Calculated properties

Task: estimate the r2SCAN+D3(BJ)-ATM result for Li6SbO5I (F-43m).
Answer: volume per atom 12.7 Å3/atom

Q: What does r²SCAN give for orthorhombic ZnPb3SSe3 (Amm2)?
A: The volume per atom is 28.1 Å3/atom.

Task: estimate the MACE-MPA-0 (machine-learned potential) result for tetragonal Fe2LaC2 (I4/mmm).
Answer: volume per atom 12.4 Å3/atom

Task: estimate the HSE result for Gd3AlC (Pm-3m) (-1.2% biaxial strain in the (001) plane).
Answer: volume per atom 23.9 Å3/atom

Task: estimate the r²SCAN result for tetragonal Zn4SeSPo2 (I-4) (+2% strain applied along the [110] axis).
Answer: volume per atom 26.1 Å3/atom

Q: What does r2SCAN+rVV10 give for tetragonal Rh3Ga (I4/mmm)?
A: The volume per atom is 13.7 Å3/atom.

Task: estimate the r²SCAN result for VPt (P21/m).
Answer: volume per atom 14.0 Å3/atom
Experiment gives VPt (P4/mmm) a volume of 14.08 Å³/atom (diffraction).

Q: What does SOGGA11 give for Na3BrF2 (P-3m1)?
A: The volume per atom is 20.4 Å3/atom.